DFT results

When C12H12N2Te2 (P-1) (at 1 GPa) is calculated with DFT-LDA (remark: doubtful: the cell isn't fully relaxed), the volume is 9.9 Å³ per atom. In the lab, C12H12N2Te2 (P-1) at ambient pressure shows a volume of 11.63 Å³/atom (93 K, diffraction).
We ran vdW-DF3-opt1 on Y4Hf3Ge3O18 (Cm) and found that its mean electron effective mass is 0.64 electron masses.
We ran rVV10 on ordered SrPb2I5.5Br0.5 (Pm) and found that its volume is 42.8 Å³ per atom.
When ordered Mg0.25Hg0.75Se0.75Te0.25 (Amm2) is calculated with BLYP, the calculated band gap is 0.00 eV.
When Ba2TlPCl2 (P-6m2) (+4.5% biaxial strain in the (0001) plane) is calculated with DFT-LDA (remark: doubtful: the gap is so narrow that the bands may be inverted), the hole mass (harmonic mean over directions) is 0.794 m_e.
We ran BLYP on TaIrCo4 (F-43m) (remark: doubtful: it includes the strain energy of another functional's geometry) and found that its formation energy is -0.15 eV per atom.
We ran DFT (PBEsol) on AgCu2MnSe4 (Fmm2) and found that its net magnetic moment is 0.26 μB per atom.
We ran HSE06 hybrid DFT on Rb2KAu3Bi2 (R-3m) (sheared by +3% between the [0001] and [11-20] axes) and found that its calculated smallest direct gap is 1.568 eV, its hole mass (harmonic mean over directions) is 0.381 m_e, its energy relative to the unstrained cell is -0.385 meV/atom and its shear stress is 0.190 GPa.